DFT results

strontium cobalt platinum oxide Sr$_3$CoPtO$_5$ (space group C2/c) by r²SCAN+U -> total magnetic moment per atom 0.00 μB per atom
quadruple perovskite Fe$_4$Cu$_3$DyO$_{12}$ (space group Im-3) by r²SCAN+U (remark: 4f levels left out) -> theoretical band gap 0.97 eV
NaOH·4H$_2$O (space group Amm2) by r²SCAN+rVV10 -> volumetric mass density 1.51 g/cc, energy relative to the most stable decomposition products 37 meV/atom, cohesion energy 3.56 eV atom⁻¹
β-manganese dioxide (space group P4$_2$/mnm) by PBE+U -> heat of formation -1.68 eV atom⁻¹; vs experiment: formation enthalpy -1.798 eV/atom (pyrolusite, 298 K)
LaBa$_2$NaSi$_2$O$_8$ (space group P-3m1) by HSE06 hybrid DFT -> theoretical minimum direct energy gap 6.40 eV, volumetric mass density 5.24 g/cc, energy relative to the most stable decomposition products 55 meV/atom
LiBaSb (space group P63/mmc) by DD-RSH-CAM with spin-orbit coupling -> theoretical DD-RSH-CAM direct–fundamental gap difference E$_g$,dir − E$_g$ 0.19 eV
LaCd$_3$Bi$_3$ intermetallic (space group R3m) by r2SCAN meta-GGA -> volumetric mass density 7.75 g/cc, energy relative to the most stable decomposition products 47 meV/atom, cohesion energy 2.34 eV atom⁻¹, density of states at the Fermi level 0.03 per eV per atom
CuSrSbOSe$_2$ (space group P2$_1$/m) by HSE06 hybrid DFT -> theoretical minimum direct energy gap 2.06 eV
lithium strontium arsenide LiSrAs (space group P6$_3$/mmc) by r²SCAN+rVV10 -> volumetric mass density 4.00 g/cc, energy relative to the most stable decomposition products -68 meV/atom, cohesion energy 3.42 eV atom⁻¹
zirconium titanate (space group Pnnm) by r²SCAN+rVV10 -> theoretical band gap 3.14 eV; vs experiment: ZrTiO4 (alloy, Pbcn): band gap 3.65 eV (diffuse reflectance at room temperature)
tantalum oxynitride (space group Pca2$_1$) by HSE06 hybrid DFT -> theoretical band gap 2.92 eV; vs experiment: TaON (P21/c): band gap 2.4 eV
K3SbSe4 (space group I-43m) by r²SCAN+rVV10 -> heat of formation -1.02 eV atom⁻¹